DFT results

r2SCAN+rVV10 run on BaCuH3 (space group Pm-3m) finished: crystallographic density D_x = 5.75 g/cm3, ΔE vs. competing phases = 57 meV/atom, cohesion energy = 3.05 eV per atom, density of states at the Fermi level = 0.06 per eV per atom
r2SCAN+rVV10 run on PbWO4 (space group I4_1/amd) finished: mean atomic volume = 17.1 Å^3/atom; vs experiment: PbWO4 (I41/a): volume 14.81 Å³/atom (290 K, diffraction)
r²SCAN run on BaC4O4 (space group I4/mcm) finished: clamped-ion dielectric permittivity ε(∞) = 3.12, minimum optical phonon frequency at q = 0 = 77 cm⁻¹, highest zone-centre phonon wavenumber with the longitudinal-optical (LO) correction = 1820 cm⁻¹
a calculation of effective masses (r2SCAN on HSE06's structure, without spin-orbit coupling) run on SrSb2O6 (space group R32) finished: mean hole effective mass m_h* = 2.07 m₀, m*_DOS,e = 0.46 m₀, effective electron mass m_n* in the direction of lowest mass = 0.37 m₀, m*_e along the heaviest axis = 0.50 m₀, vertical energy gap from the conduction band edge to the next band up = 5.00 eV, hole density-of-states effective mass = 6.70 m₀
r2SCAN+rVV10 run on LiGeBO4 (space group I-4) finished: E_f = -2.30 eV per atom
r2SCAN+rVV10 run on KAg5Se (space group P4/nmm) finished: net spin moment = 0.00 μB/atom
r²SCAN run on TaWTe4 (space group Pm), wavelength: 633, thickness: 10 finished: lowest plasma energy ħω_p over all polarisations = 0.78 eV, R(633 nm) = 40 %, plasmonic quality factor −ε_1/ε_2 at 633 nm = 0.00, L* = 69, a* (+ red, − green) = 2, b* = -2
r²SCAN run on Na2Ra (space group P6_3/mmc) finished: crystallographic density D_x = 3.02 g/cm3, ΔE vs. competing phases = -8 meV/atom, cohesion energy = 1.22 eV per atom, density of states at the Fermi level = 0.65 per eV per atom